First-principles data

w-BN [P63mc], -1% uniaxial strain along [11-20] by HSE06@PBE → computed smallest direct gap 9.998 eV [measured: BN (hexagonal (h-BN), P63/mmc): smallest direct gap = 6.45 eV (film, doped, 300 K, photocurrent excitation spectroscopy)]
YGe2SbTe5 [No. 156] by HSE06@PBE → computed smallest direct gap 0.812 eV
strontium zirconium oxide SrZrO3 [No. 127] by HSE06@PBE → computed smallest direct gap 5.380 eV
NaLiClBr [R3m] by LDA (VWN) → computed smallest direct gap 4.142 eV
scandium gallium nitride ScGa2N3 [No. 156] by LDA → computed smallest direct gap 2.286 eV
lithium bismuth titanium oxide LiBiTi2O6 [No. 25], +2.4% uniaxial deformation along [100] by revPBE → computed smallest direct gap 3.160 eV
2H delafossite CuAlO2, at 4 GPa by LDA → computed smallest direct gap 2.570 eV
gallium aluminum nitride GaAlN2 [No. 156], +3% uniaxial deformation along [0001] by GW (G0W0@PBE) → computed smallest direct gap 3.959 eV
strontium zinc nitride Sr2ZnN2 [No. 139], in the unit cell of Ca2ZnN2 by LDA → computed smallest direct gap 0.746 eV
ZrGeSi4N8 [No. 6], under biaxial strain of -3.6% in the (001) plane, other dimensions fixed by PBE0@PBE → computed smallest direct gap 4.569 eV
GeSi2N4 [Cc], -2.25% biaxial strain in the (001) plane, other dimensions held by HSE06@PBE → computed smallest direct gap 5.423 eV
lithium gold sulfide LiAuS2 [No. 58] by PBEsol → computed smallest direct gap 1.323 eV
mercury cadmium sulfide HgCdS2 [No. 156], in the unit cell of HgZnS2 by HSE06@PBE → computed smallest direct gap 1.372 eV
GaAl2As3 [I-4m2] by HSE06@PBE → computed smallest direct gap 2.006 eV
gallium aluminum arsenide Ga2AlAs3 [No. 8], in the unit cell of Ga2AlP3 by PBEsol → computed smallest direct gap 1.344 eV
GaAlPAs [No. 156], -1% (0001) biaxial strain by HSE06@PBE → computed smallest direct gap 2.138 eV
PbCdSeTe [R3m] by HSE06 → computed smallest direct gap 1.329 eV
rhombohedral BiFeO3, at 5 GPa by PBE0 → computed smallest direct gap 4.094 eV, largest spin moment on one atom 4.120 μB [measured: BiFeO3 (R3c): ordered moment = 3.9 μB (for Fe, give or take 0.2, including the spin that spreads onto neighbouring oxygen, at 5 K, by inelastic neutron scattering, on a single crystal)]
LiH2N [Fddd] by HSE06@PBE → computed smallest direct gap 4.962 eV
hafnium zirconium oxide HfZrO4 [No. 115] by GW (G0W0@PBE) → computed smallest direct gap 5.906 eV
fluorite-type SnO2 [Fm-3m], on the lattice of ZrO2 by r2SCAN → computed smallest direct gap 2.311 eV [measured: unstrained SnO2 (P42/mnm): band gap = 3.6 eV (bulk)]
Si3Ge5 [Cm], +0.5% biaxial strain in the (001) plane by GW (G0W0@PBE) → computed smallest direct gap 0.704 eV
rock salt CaS [No. 225], +2% uniaxial deformation along [001] by GW (G0W0@LDA) → computed smallest direct gap 5.109 eV [measured: unstrained CaS (Fm-3m): smallest direct gap = 5.3 eV]
4H-ZnS by r2SCAN → computed smallest direct gap 2.749 eV [measured: band gap = 3.85 eV (4H)]
lithium barium phosphide LiBaP [No. 187], in the unit cell of LiBaAs by PBE0 → computed smallest direct gap 2.038 eV
NbVO5 [Cm], -0.8% biaxial strain in the (001) plane by HSEsol → computed smallest direct gap 3.490 eV
Mg2Pb3Se5 [I4/mmm], +1.6% uniaxial strain along [100] by HSE03 → computed smallest direct gap 1.029 eV
tin tungsten oxide SnWO5 [No. 107], at 1.5 GPa by RPBE → computed smallest direct gap 2.078 eV
lead aluminum tin oxide PbAl2SnO6 [No. 155], at 7.5 GPa by LAK (remark: doubtful: the gap is so narrow that the bands may be crossed or inverted) → computed smallest direct gap 1.281 eV
indium gallium selenide InGaSe2, isolated sheet, under an in-plane biaxial strain of -0.75% by r2SCAN → computed smallest direct gap 2.148 eV
C [No. 227], +1.5% uniaxial deformation along [001] by PBEsol0 → computed smallest direct gap 7.590 eV [measured: unstrained C (Fd-3m): smallest direct gap = 7.3 eV (ultraviolet reflectance with Kramers-Kronig analysis)]
SiGe3N4O2 [No. 1], -0.8% uniaxial deformation along [010] by PBE0@PBE → computed smallest direct gap 5.399 eV